Simulation summary

triclinic Cd4Ag5Li (No. 2), (0 2 -1) surface plane by the study of adsorption in HSE06 (starting from r2SCAN's structures) => E_ads of CO (HSE06) -0.34 eV
InAsSe (Pnma) by r2SCAN+rVV10 => volume 26 Å³ per atom
LiBa3Ir2O9 (P63/mmc), no spin by r²SCAN => volume 14 Å³ per atom; vs measured: LiBa3Ir2O9 (P63/mmc): volume 13.80 Å³/atom (diffraction)
CdBeTe2 (I-42d) by DD-RSH-CAM with spin-orbit coupling => calculated lowest direct band-to-band transition energy minus band gap in DD-RSH-CAM 0.02 eV